| crystal | space group | system | method | remark | theoretical direct gap E_g,dir [eV] | experiment |
|---|---|---|---|---|---|---|
| rutile GeO2 | P42/mnm | at 5 GPa | GW (G₀W₀@PBE) | - | 3.617 | GeO2 (rutile, P42/mnm) at ambient pressure: band gap 4.68 eV (10 K, optical absorption) |
| InTe | C2/m | - | PBE+D3(BJ) | doubtful: the gap is so narrow that the bands may be crossed or inverted | 0.225 | InTe (I4/mcm): band gap 0.22 eV (polycrystal, optical absorption) |
| ordered Si0.5Ge0.5 | Imm2, orthorhombic | - | PBE | - | 1.110 | - |
| NaCl-type sodium hydride | - | - | HSE06@PBE | - | 5.811 | - |
| MgZn5S6 | Cm, monoclinic | - | PBE0@PBE | - | 4.056 | - |
| zinc-blende InP | F-43m | - | GW (G₀W₀@PBEsol) | - | 1.179 | band gap 1.34 eV (298 K) |
| antifluorite lithium telluride | - | - | GW (G₀W₀@LDA) | - | 4.480 | - |
| TiSi2O6 | C2 | - | HSE06 | - | 6.172 | - |